PBEsol run on K₂AgVTe₄ (Fddd) finished: volume = 32.6 Å3/atom
r2SCAN run on KLaZrTiO₆ (I-4), biaxial ε_∥ = +3%, (001) plane finished: (001) out-of-plane strain = -1.896 %
PET-OMat-S (machine-learned potential) run on CoZn₄O₅ (P3m1) finished: volume = 12.4 Å3/atom
r2SCAN run on MgBeO2 (P3m1) finished: m_e* = 0.43 m_0
PBEsol run on Sr2HfSiO6 (Fm-3m) finished: B_0 = 197 GPa
PBEsol run on Ga₂NP (Cm) finished: d_min(P–first shell) = 2.273 Å, maximum distance from P to its first-shell neighbors = 2.407 Å
MACE-MPA-0 (machine-learned potential) run on Mg3CoF8 (Cmmm), +1% biaxial strain in the (100) plane finished: volume = 11.8 Å3/atom
PBE+D3(BJ) run on Cd₃Se₂Te (P-3m1) finished: volume = 24.5 Å3/atom
LDA run on Ba₂PbSnO₆ (P4/mmm) (remark: doubtful) finished: DOS within ~0.2 eV of E_F = 0.095 states/eV per atom
SCAN run on V₂TaMoP₄ (P-6m2) finished: DOS within ~0.4 eV of E_F = 0.390 states/eV per atom
r2SCAN run on Ca₂TiZrO₆ (P4/mmm), pressurized to 2 GPa finished: dilatation ΔV/V = -1.081 %
r2SCAN run on Ga₅AlN₆ (P3m1), biaxial ε_∥ = -3.6%, (10-10) plane (remark: without LO-TO splitting) finished: highest Γ-point phonon frequency = 845 cm-1
Stillinger-Weber (force field) run on 8H-zinc sulphide (P6₃mc), biaxial ε_∥ = -3%, (0001) plane finished: strain energy E_s = 17.48 meV atom⁻¹, average in-plane stress (tensile positive) = -5.835 GPa
PBEsol run on silicon carbide (P3m1), uniaxially strained by +2% along [0001] finished: volume = 10.5 Å3/atom [experiment: unstrained SiC (R3m): volume = 10.36 Å³/atom (diffraction)]
BLYP run on ZrRuC (P-62m), +1.2% biaxial strain in the (11-20) plane finished: DOS within ~0.2 eV of E_F = 0.492 states/eV per atom, strain energy E_s = 4.408 meV atom⁻¹, average in-plane stress (tensile positive) = 4.319 GPa
PBEsol run on InGa₂AlO₆ (R3), uniaxially strained by -0.5% along [1-100] finished: strain energy E_s = 0.241 meV atom⁻¹, applied uniaxial stress (σ > 0 for tension) = -1.320 GPa
TPSS run on ScGa₃O₆ (Cm) finished: computed band-gap energy = 2.75 eV
r2SCAN+rVV10 run on W3MoSe6Te2 (Pmm2) (remark: doubtful: it includes the strain energy of another functional's geometry) finished: ΔE_f = -0.49 eV/atom
LAK run on barium peroxide (Pnma), pressurized to 3 GPa (remark: doubtful) finished: m_e* = 1.91 m_0
PBEsol run on PdSeS (Pca21), +1.5% biaxial strain in the (001) plane finished: computed band-gap energy = 0.00 eV [experiment: unstrained PdSeS (PdS2 type): band gap = 0.65 eV]
PBEsol run on Mg₂SSe (P3m1) finished: computed min. direct gap = 2.694 eV
PBE run on LuRu₂Si₂ (I4/mmm), at the lattice parameters of LaRu₂Si₂ finished: DOS within ~0.2 eV of E_F = 0.521 states/eV per atom
PBEsol run on HfTa₂NbO₈ (Imm2) finished: DOS within ~0.4 eV of E_F = 0.380 states/eV per atom
PBEsol run on Ga₅AlP₄As₂ (P3m1), uniaxially strained by -0.8% along [11-20] (remark: doubtful: the result may have an error that comes from the set-up or the analysis) finished: m_e* = 0.21 m_0